- triclinic La$_2$W$_2$O$_9$: WC (remark: doubtful: it includes the strain energy of another functional's geometry) formation energy per atom -2.88 eV per atom [experiment: formation enthalpy = -3707 kJ/mol, or -2.955 eV/atom]
- ordered AlP$_{0.8}$Sb$_{0.2}$ [I$\bar{4}$]: DFT-r2SCAN formation energy per atom -0.62 eV per atom
- ordered Ag$_3$Si$_{0.5}$Ge$_{0.5}$Te$_4$ [Pm]: DFT-PBEsol formation energy per atom -0.02 eV per atom
- LaSc$_3$N$_2$O$_3$ [Cm]: DFT-PBEsol formation energy per atom -2.61 eV per atom
- HfNb$_2$Ir$_9$ [P$\bar{3}$m1]: OFR2 formation energy per atom -0.72 eV per atom
- VPtSe4 [C2/m, No. 12], sheet, 1-layer slab: BEEF-vdW (remark: doubtful: it includes the strain energy of another functional's geometry) formation energy per atom -0.40 eV per atom
- Pt3SnSeS7 [Cm]: DFT-r2SCAN (remark: doubtful: it includes the strain energy of another functional's geometry) formation energy per atom -0.47 eV per atom
- CaIrNiP$_2$ [I$\bar{4}$m2]: r2SCAN+rVV10 formation energy per atom -0.86 eV per atom
- CuBS2 [I-42d]: MACE-MPA-0 (machine-learned potential) formation energy per atom -0.35 eV per atom
- Ti3Mo2Zn [P4/mmm]: rMS-RPBEl (remark: doubtful: it includes the strain energy of another functional's geometry) formation energy per atom -0.14 eV per atom
- cubic Zr$_2$C: DFT-r2SCAN formation energy per atom -0.79 eV per atom
- Au$_8$InSn$_2$ [C2/m]: vdW-DF (remark: doubtful: it includes the strain energy of another functional's geometry) formation energy per atom 0.11 eV per atom
- D024 TiPd3 [P63/mmc]: optB88-vdW (remark: doubtful: it includes the strain energy of another functional's geometry) formation energy per atom -0.64 eV per atom [experiment: formation enthalpy = -260 kJ/mol]
- Nb$_6$CoRh [Pm$\bar{3}$]: DFT-r2SCAN formation energy per atom -0.16 eV per atom
- Zr2Se3 [R-3]: DFT-r2SCAN formation energy per atom -1.57 eV per atom
- Hf$_2$Pt$_3$Pd [P4mm]: r2SCAN+SOC (remark: doubtful: it includes the strain energy of another functional's geometry) formation energy per atom -1.03 eV per atom